formula & symmetry & experiment & theory & remark & result \\
\hline
NiRb4O2I3 & P-1, no. 2 & - & DFT-r2SCAN & - & maximum magnetic moment on an individual atom 0.66 μB; net magnetization 0.03 T; ferromagnetic stabilization energy relative to the lowest competing magnetic order 0.0 meV per magnetic atom \\
Pa(BH4)4 & I-42m & - & r²SCAN+rVV10 & the magnetic order is undecided & maximum magnetic moment on an individual atom 0.82 μB; net magnetization 0.08 T \\
BaNiC2O6 & P-31c, no. 163 & - & DFT-r2SCAN & - & maximum magnetic moment on an individual atom 1.69 μB; net magnetization 0.00 T; ferromagnetic stabilization energy relative to the lowest competing magnetic order -4 meV per magnetic atom \\
FePdF6 & C2/m & - & r²SCAN+U & - & maximum magnetic moment on an individual atom 4.04 μB; net magnetization 0.32 T; ferromagnetic stabilization energy relative to the lowest competing magnetic order -13 meV per magnetic atom \\
Fe2Mn5S8 & I-4m2, no. 119 & - & r²SCAN+rVV10 & - & maximum magnetic moment on an individual atom 4.08 μB; net magnetization 0.19 T; ferromagnetic stabilization energy relative to the lowest competing magnetic order -359 meV per magnetic atom \\
Ti2FeO5 & Cmcm, no. 63 & - & DFT-r2SCAN & - & maximum magnetic moment on an individual atom 3.40 μB; net magnetization 0.00 T; ferromagnetic stabilization energy relative to the lowest competing magnetic order -31 meV per magnetic atom \\
Ni2AgRbF6 & Fm-3m, no. 225 & - & r²SCAN+U & - & maximum magnetic moment on an individual atom 1.74 μB; net magnetization 0.00 T; ferromagnetic stabilization energy relative to the lowest competing magnetic order -71 meV per magnetic atom \\
VO3H2 & Imm2, no. 44 & - & r²SCAN+rVV10 & - & maximum magnetic moment on an individual atom 0.70 μB; net magnetization 0.00 T; ferromagnetic stabilization energy relative to the lowest competing magnetic order -4 meV per magnetic atom \\
MnSO4 & Cmcm, no. 63 & ordered moment 4.8 μB (for Mn, 4.2 K, neutron powder diffraction) & r²SCAN+U+rVV10 & - & maximum magnetic moment on an individual atom 4.24 μB; net magnetization 0.00 T; ferromagnetic stabilization energy relative to the lowest competing magnetic order -5 meV per magnetic atom \\
BaMnSn & P4/nmm & - & DFT-r2SCAN & - & maximum magnetic moment on an individual atom 4.30 μB; net magnetization 0.00 T; magnitude of the spin polarization at the Fermi level 0.0 %; ferromagnetic stabilization energy relative to the lowest competing magnetic order -144 meV per magnetic atom \\
CoMn2H5 & I4mm, no. 107 & - & r²SCAN+rVV10 & - & maximum magnetic moment on an individual atom 3.77 μB; net magnetization 0.00 T; magnitude of the spin polarization at the Fermi level 0.0 %; ferromagnetic stabilization energy relative to the lowest competing magnetic order -196 meV per magnetic atom \\
Al2Mn2Si & P4/nmm, no. 129 & - & DFT-r2SCAN & the magnetic order is undecided & maximum magnetic moment on an individual atom 2.56 μB; net magnetization 0.84 T; magnitude of the spin polarization at the Fermi level 33 %; ferromagnetic stabilization energy relative to the lowest competing magnetic order 4 meV per magnetic atom \\